Simulation summary

NbVO₄ in I4₁md; GGA-PBEsol; elastic constant C13 157.0 GPa; elastic constant C33 379.1 GPa; elastic constant C44 108.1 GPa; largest spin moment on one atom 1.285 μB; Poisson's ratio (Hill average) 0.302; longitudinal speed of sound in a polycrystal 8.289 km/s
CrMoCN in P3m1; GGA-PBE (remark: doubtful); elastic constant C13 185.5 GPa; elastic constant C33 808.2 GPa; elastic constant C44 258.6 GPa; Poisson's ratio (Hill average) 0.227; longitudinal speed of sound in a polycrystal 9.088 km/s; transverse speed of sound in a polycrystal 5.404 km/s
YLuSe₂F₂ in R3̄m; GGA-PBE; elastic constant C13 34.24 GPa; elastic constant C33 148.1 GPa; elastic constant C44 19.71 GPa; Poisson's ratio (Hill average) 0.304; longitudinal speed of sound in a polycrystal 4.244 km/s; transverse speed of sound in a polycrystal 2.253 km/s
HfPtBi in I4mm; GGA-PBE; elastic constant C13 59.08 GPa; elastic constant C33 98.95 GPa; elastic constant C44 22.25 GPa; Poisson's ratio (Hill average) 0.339; longitudinal speed of sound in a polycrystal 2.966 km/s; transverse speed of sound in a polycrystal 1.466 km/s
ordered FeS₀.₅Se₀.₅ in P4mm; PBE+D3(BJ) (remark: doubtful); elastic constant C13 23.23 GPa; elastic constant C33 42.19 GPa; elastic constant C44 14.86 GPa; Poisson's ratio (Hill average) 0.254
ordered In₀.₅Ga₀.₅S in R3m; PBE+D3(BJ); elastic constant C13 11.75 GPa; elastic constant C33 37.59 GPa; elastic constant C44 12.14 GPa; Poisson's ratio (Hill average) 0.240
Al₃P₂As in P3m1; GGA-PBEsol; elastic constant C13 43.67 GPa; elastic constant C33 157.6 GPa; elastic constant C44 38.34 GPa
ordered InGa₀.₅Al₀.₅O₃ in P6̄m2; GGA-PBEsol; elastic constant C13 135.9 GPa; elastic constant C33 298.1 GPa; elastic constant C44 101.9 GPa
PtNiTe₂ in R3m; DFT-LDA; elastic constant C13 52.16 GPa; elastic constant C33 74.25 GPa; elastic constant C44 28.27 GPa; Poisson's ratio (Hill average) 0.348; longitudinal speed of sound in a polycrystal 3.254 km/s; transverse speed of sound in a polycrystal 1.573 km/s
ordered Mg₀.₅Cd₀.₂₅Zn₀.₂₅O in R3m; GGA-PBE; elastic constant C13 86.46 GPa; elastic constant C33 283.2 GPa; elastic constant C44 61.26 GPa; Poisson's ratio (Hill average) 0.292; longitudinal speed of sound in a polycrystal 6.547 km/s; transverse speed of sound in a polycrystal 3.546 km/s
CuNiTe2 in P-3m1; GGA-PBE; elastic constant C13 62.95 GPa; elastic constant C33 115.8 GPa; elastic constant C44 26.29 GPa; Poisson's ratio (Hill average) 0.352; longitudinal speed of sound in a polycrystal 3.944 km/s; transverse speed of sound in a polycrystal 1.887 km/s
PtBi₂ in I4/mmm; GGA-PBEsol; elastic constant C13 48.13 GPa; elastic constant C33 76.42 GPa; elastic constant C44 20.79 GPa; Poisson's ratio (Hill average) 0.373; longitudinal speed of sound in a polycrystal 2.535 km/s; transverse speed of sound in a polycrystal 1.140 km/s
Ga2TeSe in P3m1; PBE+D3(BJ); elastic constant C13 13.19 GPa; elastic constant C33 34.86 GPa; elastic constant C44 11.18 GPa; Poisson's ratio (Hill average) 0.246
WGeSi in I4mm; GGA-PBE; elastic constant C13 95.44 GPa; elastic constant C33 423.6 GPa; elastic constant C44 166.2 GPa
Al₂CS in R3m; GGA-PBE; elastic constant C13 30.02 GPa; elastic constant C33 139.5 GPa; elastic constant C44 42.22 GPa
GeBiSbTe₄ in R3m; rev-vdW-DF2; elastic constant C13 22.61 GPa; elastic constant C33 42.19 GPa; elastic constant C44 28.28 GPa
HfMoN₂ in P6̄m2; GGA-PBE; elastic constant C13 157.7 GPa; elastic constant C33 615.6 GPa; elastic constant C44 175.0 GPa; Poisson's ratio (Hill average) 0.240; longitudinal speed of sound in a polycrystal 6.830 km/s; transverse speed of sound in a polycrystal 3.994 km/s
Zr2N2ClBr in R3m; DFT-LDA; elastic constant C13 19.42 GPa; elastic constant C33 51.07 GPa; elastic constant C44 10.90 GPa; Poisson's ratio (Hill average) 0.302
SnGeSTe in R3m; GGA-PBE; elastic constant C13 19.78 GPa; elastic constant C33 33.17 GPa; elastic constant C44 22.76 GPa; Poisson's ratio (Hill average) 0.237
MgZnSe2 in P3m1; GGA-PBEsol; elastic constant C13 37.27 GPa; elastic constant C33 97.97 GPa; elastic constant C44 15.42 GPa; Poisson's ratio (Hill average) 0.345; longitudinal speed of sound in a polycrystal 4.372 km/s; transverse speed of sound in a polycrystal 2.129 km/s
ordered GaP₀.₂As₀.₈ in R3m; GGA-PBEsol; elastic constant C13 34.15 GPa; elastic constant C33 149.8 GPa; elastic constant C44 39.88 GPa; Poisson's ratio (Hill average) 0.242; Vickers hardness (empirical estimate) 6.798 GPa; longitudinal speed of sound in a polycrystal 5.097 km/s
YSc₂InN₄ in I4̄m2; GGA-PBEsol; elastic constant C13 113.3 GPa; elastic constant C33 343.8 GPa; elastic constant C44 134.5 GPa; Poisson's ratio (Hill average) 0.227; longitudinal speed of sound in a polycrystal 7.789 km/s; transverse speed of sound in a polycrystal 4.632 km/s
NbMoN2 in P-6m2; GGA-PBEsol; elastic constant C13 213.4 GPa; elastic constant C33 641.9 GPa; elastic constant C44 115.0 GPa
TiZrCN in P4/mmm; GGA-PBEsol; elastic constant C13 112.0 GPa; elastic constant C33 610.9 GPa; elastic constant C44 173.3 GPa; Poisson's ratio (Hill average) 0.209; longitudinal speed of sound in a polycrystal 9.049 km/s; transverse speed of sound in a polycrystal 5.491 km/s [lab value: TiZrCN (alloy, Fm-3m): Poisson's ratio = 0.21 (sound velocity)]